Simulation summary

At the r2SCAN+rVV10 level, chalcopyrite AuInSe$_2$ shows an enthalpy of formation of -0.34 eV per atom.

At the r²SCAN level, Ru$_3$Si (P4/mmm) shows an enthalpy of formation of -0.25 eV per atom.

According to r2SCAN+rVV10, epsilon-dititanium nitride has an enthalpy of formation of -1.51 eV per atom. When it is measured, the formation enthalpy is -397.4 kJ/mol (handbook value quoted as experimental).

According to r2SCAN+rVV10, gamma-In2S3 (P-3m1) has an enthalpy of formation of -0.74 eV per atom. In experiments on In2S3 (I41/amd), the formation enthalpy is -82.8 kcal/mol (Knudsen mass spectrometry).

At the r2SCAN+rVV10 level, CaMnC (P4$_2$/nnm) shows an enthalpy of formation of 0.04 eV per atom.

At the r²SCAN level, La$_4$YSi$_2$B$_8$ (P4/mbm) shows an enthalpy of formation of -0.64 eV per atom.

According to r2SCAN+U, spinel MnFe2O4 (Fd-3m) has an enthalpy of formation of -1.83 eV per atom. When MnFe2O4 (Fd-3m) is measured, the formation enthalpy is -292.8 kcal/mol, or -1.814 eV/atom (spinel, 298 K, galvanic cell EMF).

According to r²SCAN, LaMnSbO6 (P312) has an enthalpy of formation of -2.43 eV per atom.

At the r²SCAN level, CuAl8Si7O28 (P1) shows an enthalpy of formation of -2.90 eV per atom.

According to r²SCAN, Fe$_5$Co$_6$Ge (Immm) has an enthalpy of formation of -0.21 eV per atom.

According to r²SCAN, SrMn$_3$Al$_9$ (C2/m) has an enthalpy of formation of -0.24 eV per atom.

According to r2SCAN+rVV10, Zr3AsTe3 (P21/m) has an enthalpy of formation of -1.14 eV per atom.

According to PBEsol, HfNi$_6$Si$_4$ (R$\bar{3}$m) has an enthalpy of formation of -0.64 eV per atom.

At the HSE06 level, AgZn$_2$GaS$_4$ (I$\bar{4}$2m) shows an enthalpy of formation of -0.80 eV per atom.

According to r²SCAN, Y$_2$CoRu$_3$ (R$\bar{3}$m) has an enthalpy of formation of -0.26 eV per atom.

At the r²SCAN level, germanium difluoride (P2$_1$2$_1$2$_1$) (nonmagnetic calculation) shows an enthalpy of formation of -2.18 eV per atom. As measured, GeF2 (P212121) has a formation enthalpy of -2.274 eV/atom (single crystal, 298 K, fluorine bomb calorimetry).